Crystal & Symmetry & Case & Method & Remark & Result & experimental value \\
\hline
orthorhombic NbMoReWS8 & Pmm2 & - & r2SCAN+D3(BJ) & - & density of states within about 0.4 eV of the Fermi level 0.332 states/eV per atom & - \\
rhombohedral CdFe2TiO6 & R3 & - & r²SCAN & - & net moment 0.0 μB per atom & - \\
hexagonal trilithium arsenide & P6/mmm & - & SevenNet-0 (machine-learned potential) & - & volume 22 Å³ per atom & Li3As (P63/mmc): volume 16.27 Å³/atom (diffraction) \\
monoclinic Hf4PtSi3 & Pm & (001) plane strained biaxially by +1.5% & PET-OMat-S (machine-learned potential) & - & volume 18 Å³ per atom & - \\
orthorhombic RbIn2CrF10 & Pmma & - & r²SCAN & - & largest spin moment on one atom 2.870 μB & - \\
Ga2AlSbAs2 & I-4m2 & - & r²SCAN & - & hole mass (harmonic mean over directions) 0.137 m_e & - \\
monoclinic NbMnPb2Si2 & C2/m & - & GGA-PBE & - & net moment 0.6 μB per atom & - \\
α-quartz SiO2 & P3221 & +2% uniaxial strain along [11-20] & Vashishta (force field) & - & volume 13 Å³ per atom & unstrained SiO2 (P3221): volume 12.55 Å³/atom (diffraction) \\
monoclinic hafnium orthosilicate & C2 & - & GGA-PBEsol & - & hole mass (harmonic mean over directions) 1.496 m_e & - \\
cubic RbOs2C6 & Fd-3m & at the lattice parameters of RbOs2O6 & r2SCAN+rVV10 & doubtful: the cell isn't fully relaxed & net moment 0.0 μB per atom & - \\
orthorhombic ordered BaHf0.25Zr0.25Ti0.5O3 & Amm2 & - & SevenNet-0 (machine-learned potential) & - & energy of formation -3.2 eV per atom & - \\
TlAgSe & P4/mmm & at 15 GPa & WC & - & volume 23 Å³ per atom & TlAgSe (Pnma) at ambient pressure: volume 25.11 Å³/atom (diffraction) \\
monoclinic Mn5SbO12 & C2/m & (001) plane strained biaxially by +3.6% & LDA+U & - & net moment 0.9 μB per atom & - \\
trigonal InGaAlP3 & P3m1 & - & GFN1-xTB (tight binding) & - & bulk modulus 70 GPa & - \\
orthorhombic ordered Hf0.25Ti0.75O2 & C222 & - & GFN1-xTB (tight binding) & - & volume 11 Å³ per atom & - \\
cubic Mo2Co & Fm-3m & at 3 gigapascals & GGA-PBEsol & - & volume 15 Å³ per atom & - \\
monoclinic TiSi2O6 & C2 & (001) plane strained biaxially by -2.4% & GGA-PBEsol & - & longest distance from Ti to its first shell of neighbours 1.807 Å & - \\
orthorhombic Sr4Fe6MoO16 & Fmm2 & - & PBE+U & - & largest spin moment on one atom 4.200 μB & - \\
monoclinic HfWO5 & Pc & shear strain of +4.5% between the [010] and [100] directions & PET-MAD-S 1.6 (machine-learned potential) & - & energy relative to the unstrained cell 4.209 meV/atom; shear stress 2.160 GPa & - \\
orthorhombic ordered NiP0.5As0.5 & Amm2 & (001) plane strained biaxially by -0.5% & GGA-PBEsol & - & volume 13 Å³ per atom & - \\
orthorhombic ordered Cd0.25Zn0.75O & Amm2 & - & PW91 & - & computed smallest direct gap 0.369 eV & Cd0.25Zn0.75O (alloy, P63mc): band gap 2.46 eV (film, near-band-edge luminescence) \\
SnSb7 & R3m & - & DFT-LDA & - & density of states within about 0.2 eV of the Fermi level 0.321 states/eV per atom & - \\
tetragonal LiCuBr2 & P-4m2 & - & HSE03 & - & computed smallest direct gap 3.266 eV & - \\
hexagonal TaWSe4 & P-6m2 & - & GGA-PBEsol & - & density of states within about 0.2 eV of the Fermi level 0.444 states/eV per atom & - \\
rhombohedral ZnLa2TiO6 & R-3 & - & GGA-PBE & - & volume 13 Å³ per atom & ZnLa2TiO6 (P21/c): volume 12.33 Å³/atom (diffraction) \\
rhombohedral TaWMoN3 & R3 & (0001) plane strained biaxially by +4.5% & PET-MAD-S 1.6 (machine-learned potential) & - & volume 11 Å³ per atom & - \\
δ′-dititanium nitride & - & (001) plane strained biaxially by +0.8% & GGA-PBE & - & lattice constant a 4.182 Å; lattice constant c 8.832 Å; density 4.720 g/cm³; mean distance to the nearest neighbour 2.045 Å; shortest distance from N to its first shell of neighbours 2.045 Å; longest distance from N to its first shell of neighbours 2.097 Å & unstrained Ti2N (P42/mnm): density 4.91 g/cm³ (X-ray density); unstrained Ti2N (δ', I41/amd): a = 4.14, c = 8.805 Å (298 K, nominal composition, outside single-phase range) \\
tetragonal barium titanium oxide & - & (100) plane strained biaxially by -1.5% & GGA-PBEsol & doubtful & longest distance from Ti to its first shell of neighbours 2.135 Å & - \\
tetragonal ordered Mg0.5Zn0.5O & P4/mmm & - & DFT-LDA & - & density 5.469 g/cm³; mean distance to the nearest neighbour 2.095 Å & - \\
monoclinic W2MoGeSi5 & Cm & (001) plane strained biaxially by -0.75% & GGA-PBE & - & computed band gap 0.0 eV & - \\
tetragonal ZnSn3O4 & I4mm & under uniaxial strain of +2% in the [001] direction, other dimensions fixed & HSEsol & - & computed band gap 1.9 eV & - \\
orthorhombic ordered Na0.5Li0.5TaS3 & Cmmm & - & LAK & doubtful: it includes the strain energy of another functional's geometry & energy of formation -1.1 eV per atom & - \\